First-principles data

Crystal & Space group & System & Functional & Remark & ω$_{max}$(Γ) [cm⁻¹] & observed \\
\hline
Zr$_{2}$AgAs$_{4}$ & P$\bar{4}$m2, tetragonal & - & r2SCAN meta-GGA & without LO-TO splitting & 225 & - \\
Ca$_{4}$P$_{2}$ClBr & P2/m, monoclinic & at the lattice parameters of Sr$_{4}$P$_{2}$ClBr & r2SCAN meta-GGA & without LO-TO splitting & 261 & - \\
CuNi2AuN & P4/mmm & - & HSE06 hybrid DFT & without LO-TO splitting & 594 & - \\
fluorite-type PtSn2 & Fm-3m & +2% biaxial strain in the (111) plane & PET-OMAD-S (machine-learned potential) & without LO-TO splitting & 144 & - \\
RbAgPbF$_{6}$ & P312, trigonal & - & r2SCAN meta-GGA & without LO-TO splitting & 492 & - \\
CaZnGe & P4/nmm, tetragonal & - & PET-MAD-S 1.6 (machine-learned potential) & without LO-TO splitting & 208 & - \\
hcp hafnium & - & (10$\bar{1}$0) in-plane biaxial strain of -1% & DFT (PBEsol) & without LO-TO splitting & 115 & - \\
Cd$_{4}$Hg$_{2}$STe$_{5}$ & P3m1, trigonal & (0001) biaxial strain, ε$_{∥}$ = +2%, ε$_{⊥}$ = 0 & r2SCAN meta-GGA & without LO-TO splitting & 252 & - \\
CdGeAsSb & Cc & +2% biaxial strain in the (100) plane & r2SCAN meta-GGA & without LO-TO splitting & 236 & - \\
SrBeSi$_{2}$As$_{4}$ & I$\bar{4}$, tetragonal & - & DFT (PBEsol) & doubtful: it relaxed to a cell whose proportions differ from the given one's by over 8%; without LO-TO splitting & 400 & - \\
In$_{2}$Ga$_{2}$AlN$_{5}$ & R3m, rhombohedral & - & GFN1-xTB (tight binding) & without LO-TO splitting & 519 & - \\
wurtzite ZnO & P63mc & -3% biaxial strain in the (10-10) plane, other dimensions held & DFT (PBEsol) & without LO-TO splitting & 570 & ZnO (P63mc): highest zone-centre phonon 552 cm⁻¹ (the silent B1 mode, at 10 K, by inelastic neutron scattering, on a single crystal) \\
Tl$_{2}$ZrCl$_{4}$IBr & Cm, monoclinic & (001) in-plane biaxial strain of +1.5% & r2SCAN meta-GGA & without LO-TO splitting & 304 & - \\
Cs2GeCl5Br & I4mm & +0.8% uniaxial strain along [110] & HSE06 hybrid DFT & without LO-TO splitting & 306 & - \\
Mg$_{2}$PbGeAs$_{4}$ & I$\bar{4}$, tetragonal & - & MACE-MPA-0 (machine-learned potential) & without LO-TO splitting & 294 & - \\
NaLiSeO4 & I-4 & - & SevenNet-0 (machine-learned potential) & without LO-TO splitting & 812 & - \\
Rb4ClBr3 & Pm-3m & +1.2% uniaxial strain along [110] & DFT (PBEsol) & without LO-TO splitting & 97 & - \\
Ga$_{2}$AlBSb$_{4}$ & P3m1, trigonal & (0001) in-plane biaxial strain of +1% & DFT (PBEsol) & without LO-TO splitting & 516 & - \\
CaMnRhP2 & I-4m2 & +1% uniaxial strain along [100] & MACE-MPA-0 (machine-learned potential) & without LO-TO splitting & 321 & - \\
Fe6InSi & P4/mmm & - & DFT (PBEsol) & without LO-TO splitting & 346 & - \\
BiSbO4 & I41/a & - & HSE06 hybrid DFT & without LO-TO splitting & 736 & BiSbO4 (C2/c): highest zone-centre phonon 783 cm⁻¹ (powder, Raman) \\
CuPbBi & F-43m & at 3 GPa & HISS & without LO-TO splitting & 112 & - \\
CdHgZn$_{2}$Te$_{4}$ & Amm2, orthorhombic & - & r2SCAN meta-GGA & without LO-TO splitting & 168 & - \\
Sc$_{2}$AlN$_{3}$ & I4/mmm, tetragonal & under uniaxial strain of +2.25% in the [001] direction & r2SCAN meta-GGA & without LO-TO splitting & 706 & - \\
SrZnPt$_{2}$Sn & I$\bar{4}$m2, tetragonal & - & DFT (PBEsol) & without LO-TO splitting & 176 & - \\
Hg$_{2}$Cd$_{4}$S$_{3}$Se$_{3}$ & P3m1, trigonal & at the lattice parameters of Hg$_{2}$Zn$_{4}$S$_{3}$Se$_{3}$ & SevenNet-0 (machine-learned potential) & without LO-TO splitting & 317 & - \\
Ti$_{2}$Sn & I4/mmm, tetragonal & - & optB88-vdW & without LO-TO splitting & 252 & - \\
HfTi$_{3}$CN$_{3}$ & Pm$\bar{3}$m, cubic & - & r2SCAN meta-GGA & without LO-TO splitting & 601 & - \\
Mg$_{2}$Zn$_{3}$SSe$_{4}$ & R3m, rhombohedral & (10$\bar{1}$0) in-plane biaxial strain of +0.8% & HSE06 hybrid DFT & without LO-TO splitting & 333 & - \\
InGaMo$_{2}$O$_{8}$ & P$\bar{3}$m1, trigonal & - & r2SCAN meta-GGA & without LO-TO splitting & 998 & - \\
Cd$_{2}$BiSbO$_{6}$ & R$\bar{3}$, rhombohedral & - & r2SCAN meta-GGA & without LO-TO splitting & 675 & - \\
IrIn2 & C2/m & - & MACE-MPA-0 (machine-learned potential) & without LO-TO splitting & 168 & - \\